Computed values

Crystal, Symmetry, Method, K0 [GPa], experiment
MnFe3Co2Si2, R3m, r2SCAN meta-GGA, 241, -
Cu3Sc2AlO6, P-3m1, r2SCAN meta-GGA, 158, -
La2ScAlO6, P21/c, r2SCAN meta-GGA, 178, -
TaNiAs, Pnma, r2SCAN meta-GGA, 208, -
FeSi, P6/mmm, r2SCAN meta-GGA, 153, "FeSi (B20, P213): bulk modulus 184.7 GPa (powder, 300 K, X-ray diffraction in diamond anvil cell)"
KBa2ReO6, P21/c, r2SCAN meta-GGA, 75, -
BaTa2Se4, Pbcm, r2SCAN+rVV10, 72, -
Cu2InS3, Cc, r2SCAN meta-GGA, 77, -
In2SiO5, Pnnm, r2SCAN+rVV10, 116, -
ZrNbS3, P21/m, r2SCAN meta-GGA, 82, -
CsNaCa2Re2O10, P4/nmm, r2SCAN meta-GGA, 40, -
CsAlTiO4, Pna21, r2SCAN+rVV10, 39, -
La4Y2Cu3P3O6, Cmc21, r2SCAN meta-GGA, 117, -
SrLa2Co2O6, C2/m, r2SCAN+U, 103, -
LiMg3AlTe5, C222, r2SCAN meta-GGA, 35, -
Ti4V2Ga2Ge4C3, C2/c, DFT (PBEsol), 151, -
NaSnP, P-3m1, r2SCAN+rVV10, 37, -
Nd16C2O23, P1, r2SCAN meta-GGA, 126, -
NaLaCo2O5, P212121, r2SCAN+U, 117, -
CuAl2O3(OH), P21/m, r2SCAN+D4, 160, -
Ti7Nb2N9, R-3m, r2SCAN meta-GGA, 304, -
Li2Ca2ZnGeAs4, C2/m, r2SCAN meta-GGA, 52, -
NaNiBi, Pnma, r2SCAN meta-GGA, 52, -
Al7C3N3, P63mc, r2SCAN meta-GGA, 181, -
Ti6C2N3, C2/m, r2SCAN meta-GGA, 230, -
Cu3Sc2GaO6, P63/mcm, r2SCAN meta-GGA, 156, -
GdGa18B5N24, P1, r2SCAN meta-GGA, 187, -
Li3Zn4AsS8, P-4, r2SCAN meta-GGA, 51, -
Rb2GeBr4, P21/m, r2SCAN meta-GGA, 11, -
Mg6V11TcO36, Cm, r2SCAN meta-GGA, 75, -
Sm2DyAu3Sb4, I-42d, r2SCAN meta-GGA, 86, -
GdZr6NbO16, P1, r2SCAN meta-GGA, 187, -